With r2SCAN+D3(BJ), we obtain for BiSbSeTe2 (P1) a unit cell dimension a of 4.258 Å, a b of 7.364 Å, a c-axis lattice parameter of 10.49 Å, a ρ of 6.881 g/cm^3, a mean nearest-neighbour distance of 2.921 Å and a minimum first-shell coordination distance d_min of Te of 2.918 Å.
Calculations on PbSnTl₂I₆ (No. 123) with PET-MAD-S 1.6 (machine-learned potential) (remark: without LO-TO splitting) yield a top zone-centre optical mode of 131 cm⁻¹.
With HSE06+D3(BJ), we obtain for In2GaNAs2 (P3m1) a calculated energy band gap of 0.0 eV.
With PBE0@PBE, we obtain for ZrGeSi₄N₈ (No. 6) (-3.6% biaxial (001) strain at constant perpendicular cell length) a calculated energy band gap of 4.6 eV.
Calculations on B1 ZrN with DFT (PBEsol) (remark: without LO-TO splitting) yield a top zone-centre optical mode of 494 cm⁻¹.
With PBEsol+D3(BJ), we obtain for rhombohedral KIO3 (R3m) (started as R3) a mean atomic volume of 16 Å³ per atom. Experimentally, KIO3 (P1) has a volume of 17.76 Å³/atom (diffraction).
Calculations on ordered WSe₁.₅S₀.₅ (No. 8) with GW (G₀W₀@PBE) yield a calculated lowest direct bandgap of 1.694 eV.
With PET-MAD-S 1.6 (machine-learned potential), we obtain for W₃Ti₂CN₄ (No. 156) a Hill shear modulus of 181.7 GPa, an isotropic Young's modulus in the Voigt–Reuss–Hill (VRH) scheme of 446.4 GPa, a C11 of 497.2 GPa, a C12 of 149.8 GPa, a C13 of 133.6 GPa and a C33 of 652.3 GPa.
With PBE+D3(BJ), we obtain for MoTiSe₄ (No. 187) a mean atomic volume of 20 Å³ per atom.
With DFT (PBEsol), we obtain for ordered Hf₀.₅Zr₀.₅N (No. 123) a formation enthalpy of -2.0 eV per atom.
With HSEsol, we obtain for MgAl2HfO6 (R32) a calculated energy band gap of 5.4 eV.
Calculations on NbZrHfN₃ (No. 164) (uniaxially strained by -1% along [11-20]) with DFT (PBE) yield a c-axis lattice parameter of 15.70 Å, a ρ of 9.770 g/cm^3, a mean nearest-neighbour distance of 2.237 Å, a minimum first-shell coordination distance d_min of Zr of 2.275 Å, a longest Zr bond length in the first coordination shell of 2.306 Å and a mean transverse normal strain of 0.312 %.
With DFT (PBE), we obtain for MoTi₃Si₃Ge (No. 6) (under biaxial strain of -1.5% in the (001) plane) a density of states within about 0.2 eV of the Fermi energy of 0.609 states/eV per atom, a ΔE vs. the undeformed cell of 5.123 meV/atom and a direction-averaged in-plane stress σip (positive for tension) of -3.642 GPa.
With DFT (PBEsol), we obtain for V₂BiYO₈ (No. 82) a me* of 2.17 m_e.
With DFT (PBEsol), we obtain for Ta3Ti2C5 (C2/m) a mean atomic volume of 11 Å³ per atom.
With r2SCANh, we obtain for CsCl-type RbBr a calculated energy band gap of 5.6 eV. As measured, RbBr (rocksalt, Fm-3m) has a band gap of 7.4 eV.
Calculations on SiGeO4 (P1) with SevenNet-l3i5+D3(BJ) (machine-learned potential) yield a mean atomic volume of 16 Å³ per atom.
With vdW-DF-C09, we obtain for willemite-II Si3N4 (I-43d) a mean atomic volume of 10 Å³ per atom. Measurements on Si3N4 (P63/m) find a volume of 10.39 Å³/atom (200 K, diffraction).
Calculations on MnFeNi (Cm) (-0.75% uniaxial strain along [010]) with DFT (PBE) yield a longest Fe bond length in the first coordination shell of 2.536 Å and a mean transverse normal strain of 0.130 %.
Calculations on α-Ti (No. 194) with DFT (PBEsol) yield a density of states within about 0.2 eV of the Fermi energy of 1.061 states/eV per atom.
With DFT (PBEsol), we obtain for GaB₅P₃As₃ (No. 156) (+1.5% strain along the [0001] axis, no transverse cell relaxation) a mean nearest-neighbour distance of 2.050 Å, a minimum first-shell coordination distance d_min of Ga of 2.318 Å and a longest Ga bond length in the first coordination shell of 2.446 Å.
With DFT (PBEsol), we obtain for a 2D slab of PbSe (biaxial strain ε∥ = +1.2%) a ΔE vs. the undeformed cell of 3.325 meV/atom and a mean in-plane 2D stress (positive = tensile) of 0.940 N/m.
With r2SCAN+D3(BJ), we obtain for MoO₂ (No. 164) a calculated energy band gap of 0.0 eV.
Calculations on CuPt-ordered GaAs₀.₅Sb₀.₅ (No. 160) (under biaxial strain of +1.6% in the (11-20) plane) with DFT (PBEsol) yield a unit cell dimension a of 4.208 Å, a c-axis lattice parameter of 20.76 Å, a ρ of 5.325 g/cm^3, a mean nearest-neighbour distance of 2.521 Å, a minimum first-shell coordination distance d_min of Sb of 2.604 Å and a longest Sb bond length in the first coordination shell of 2.680 Å.
With DFT (PBEsol), we obtain for ordered In₀.₇₅Al₀.₂₅As (No. 160) a mean atomic volume of 27 Å³ per atom.
With PET-MAD-S 1.6 (machine-learned potential), we obtain for NbRu (P4/mmm) (remark: doubtful: it relaxed to a cell whose proportions differ from the given one's by over 8%) a mean atomic volume of 16 Å³ per atom. As measured, NbRu (P4/mmm) has a volume of 15.88 Å³/atom (diffraction).
With r2SCAN meta-GGA, we obtain for Mo₂WHfN₄ (No. 156) (5 GPa) a density of states within about 0.2 eV of the Fermi energy of 0.340 states/eV per atom.
Calculations on CdPbS₂ (No. 8) (-2.25% strain along the [001] axis, no transverse cell relaxation) with DFT (PBE) yield a mean nearest-neighbour distance of 2.779 Å, a minimum first-shell coordination distance d_min of Pb of 2.890 Å and a longest Pb bond length in the first coordination shell of 2.996 Å.
With DFT (PBE), we obtain for FeMo₃N₄ (No. 10) (uniaxially strained by +3% along [010]) a mean atomic volume of 10 Å³ per atom.
With DFT (PBEsol), we obtain for ordered Sn₀.₅Si₀.₅O₂ (No. 65) (shear strain of +2.25% between the [100] and [010] directions) a mean nearest-neighbour distance of 1.839 Å, a minimum first-shell coordination distance d_min of Sn of 2.020 Å and a longest Sn bond length in the first coordination shell of 2.080 Å.
Calculations on Nb₆CN₂ (No. 164) (under biaxial strain of -3% in the (0001) plane) with DFT (PBEsol) yield a mean atomic volume of 13 Å³ per atom.
Calculations on Zn₂AuCr (No. 123) with DFT (PBE) (remark: not the ground state) yield a density of states within about 0.2 eV of the Fermi energy of 0.454 states/eV per atom, a mean magnitude of the group velocity on the Fermi surface of 4.204 10⁵ m/s, a spin polarisation in the vicinity of the Fermi level of -13.33 % and a maximum local spin moment of 2.946 μB.